Lattice constant c: calculated and measured

Pb7F12Br2 (P-6)
- experiment: 4.022 Å (293 K, diffraction)
- calculated, DFT-r2SCAN: 4.01 Å

NdMo6S8 (R-3)
- experiment: 11.42 Å (rhombohedral, hexagonal axes)
- calculated, DFT-PBEsol: 11.41 Å

KH4F5 (I41/a)
- experiment: 13.227 Å (scheelite type, single crystal, single-crystal X-ray diffraction)
- calculated, DFT-PBEsol: 12.95 Å

SrCrSi4O10 (P4/ncc)
- experiment: 15.541 Å (single crystal, single-crystal X-ray diffraction)
- calculated, DFT-PBEsol: 15.65 Å